Calculations on GeSi₃O₈ [C2, no. 5] ([010] axis strained uniaxially by +1.2%) with AM05 yield a theoretical band gap of 4.52 eV.
Calculations on Ti₂Hf₂CN₃ [Pmm2, no. 25] (under +1.8% shear between [010] and [001]) with GGA-PBE yield a mean distance to the nearest neighbour of 2.185 Å, a shortest distance from N to its first shell of neighbours of 2.133 Å and a longest distance from N to its first shell of neighbours of 2.292 Å.
Calculations on Mg₃S₂Se [I4̄m2, no. 119] with PBE+D4+U yield a lowest optical phonon at the zone centre (negative if imaginary) of 81.67 cm⁻¹.
Calculations on TaLu₃O₇ [Cmmm, no. 65] with vdW-DF-cx (remark: doubtful) yield a hole mass (harmonic mean over directions) of 1.473 m_e.
With r²SCAN, we obtain for fluorite-type LaH2 [Fm-3m] a density of states within about 0.2 eV of the Fermi level of 0.301 states/eV per atom and a mean Fermi velocity of 5.384 10⁵ m/s.
Calculations on Ba3Al2Si2 [Immm] (-3% biaxial strain in the (100) plane) with PET-OMAD-S (machine-learned potential) yield an energy relative to the unstrained cell of 13.11 meV/atom and a mean in-plane stress, positive in tension of -2.381 GPa.
Calculations on a 2D form of GaSbSe₃ with MS2 yield a theoretical band gap of 0.56 eV.
With GGA-PBEsol, we obtain for Ti₃HfN₄ [Cmmm, no. 65] (+3% (100) biaxial strain, out-of-plane dimension fixed) a density of states within about 0.2 eV of the Fermi level of 0.434 states/eV per atom, an energy relative to the unstrained cell of 35.40 meV/atom and a mean in-plane stress, positive in tension of 18.14 GPa.
With GGA-PBE, we obtain for Sr₂AlNbO₆ (strontium aluminum niobate) [P4/mmm, no. 123] a density of 5.265 g/cm³, a mean distance to the nearest neighbour of 2.102 Å, a lattice constant a of 3.960 Å, a lattice constant c of 7.867 Å and a mean distance from the Al site to its 6 nearest neighbours of 1.975 Å.
Calculations on TaSiC₂ [P3m1, no. 156] (ordered P3m1 structure with 25% unlike-atom pairs) with PET-OMat-S (machine-learned potential) yield a volume of 12.4 Å³/atom.
Calculations on IrRhCo2 [P3m1] with SevenNet-l3i5 (machine-learned potential) yield an elastic constant C44 of 97.87 GPa, a Poisson's ratio (Hill average) of 0.336, a longitudinal speed of sound in a polycrystal of 5.528 km/s, a transverse speed of sound in a polycrystal of 2.745 km/s and an elastic Debye temperature of 392.1 K.
With PW91, we obtain for LiSbS₂ [P4/mmm, no. 123] (remark: doubtful: it includes the strain energy of another functional's geometry) a formation energy of -0.65 eV/atom.
With PET-MAD-S 1.6 (machine-learned potential), we obtain for rock-salt vanadium monocarbide [Fm3̄m, no. 225] a bulk modulus of 248 GPa.
With GGA-PBEsol, we obtain for TaHf₂TiSi₄ [Pmmm, no. 47] a formation energy of -0.48 eV/atom.
Calculations on Ti2SeTe3 [P3m1] with PBE+D3(BJ) yield a density of states at the Fermi level of 0.405 states/eV per atom, a shear modulus (Hill average) of 13.02 GPa, a Young's modulus (Hill average) of 35.03 GPa, an elastic constant C11 of 70.72 GPa, an elastic constant C12 of 34.96 GPa and an elastic constant C13 of 23.23 GPa.
With HSE, we obtain for Cd₃MgTe₄ [Cc, no. 9] a theoretical band gap of 1.96 eV.
Experimentally, unstrained HfO2 (P21/c) has a volume of 11.53 Å³/atom (diffraction). Calculations on HfO₂ (hafnia) [Pca2₁, no. 29] (biaxially strained by +1% in the (001) plane) with SevenNet-0 (machine-learned potential) yield a volume of 11.4 Å³/atom.
Calculations on CdPbO2 [P4mm] (at 1.5 GPa) with rev-vdW-DF2 yield a mean electron effective mass of 0.64 m_e.
With DFT-LDA, we obtain for Cu₃NbTi [I4mm, no. 107] (under +2.25% shear between [110] and [001]) a theoretical band gap of 0.00 eV.
Calculations on ZrZnLi₂H₈ [P1̄, no. 2] (under an applied pressure of 5 GPa) with GGA-PBEsol yield a theoretical band gap of 1.70 eV.
Calculations on Ni₂Co₅Fe₇ [P2/m, no. 10] with GGA-PBEsol yield a shortest distance from Co to its first shell of neighbours of 2.385 Å and a longest distance from Co to its first shell of neighbours of 2.862 Å.
Calculations on Co₄RuSi₁₀ [Immm, no. 71] (biaxially strained by +0.75% in the (001) plane) with r²SCAN yield a density of states within about 0.4 eV of the Fermi level of 0.389 states/eV per atom.
With r²SCAN, we obtain for In₄Zn₃Mg₃N₈ [C2, no. 5] a theoretical smallest direct gap of 0.307 eV.
With GGA-PBE, we obtain for SnRuSr₂O₆ [P4/mcc, no. 124] a density of 6.199 g/cm³, a mean distance to the nearest neighbour of 2.138 Å, a lattice constant a of 5.679 Å and a lattice constant c of 8.156 Å.
With HSEsol, we obtain for MnMgO₂ [C2/m, no. 12] a net magnetic moment of 0.00 μB/atom.
Calculations on Ge4S2SeTe [Pm] (+2% uniaxial strain along [100]) with rev-vdW-DF2 yield a volume of 23.9 Å³/atom.
Calculations on BeZrSi [P6₃/mmc, no. 194] (biaxially strained by +0.75% in the (101̄0) plane) with CHGNet 0.3.0 (machine-learned potential) yield a volume of 14.9 Å³/atom.
Experimentally, Al2LaGe2 (P-3m1) has a volume of 22.43 Å³/atom (diffraction). With PET-OMat-S (machine-learned potential), we obtain for Al₂LaGe₂ [P3̄m1, no. 164] a volume of 22.8 Å³/atom.
Calculations on a 2D form of Ga₅InTe₆ (isotropic in-plane strain of +1.2%) with DFT-LDA yield an electron affinity of 3.73 eV.
Calculations on AlGaN₂ [P6̄m2, no. 187] with GW (G0W0 from PBE) yield a theoretical band gap of 3.52 eV.
Calculations on Al₅Co [P2/m, no. 10] with GGA-PBE yield a shortest distance from Co to its first shell of neighbours of 2.558 Å and a longest distance from Co to its first shell of neighbours of 2.838 Å.
Calculations on Mo₃WS₇Te [P3m1, no. 156] (biaxially strained by +2% in the (0001) plane) with HSE06@PBE yield a theoretical smallest direct gap of 1.472 eV.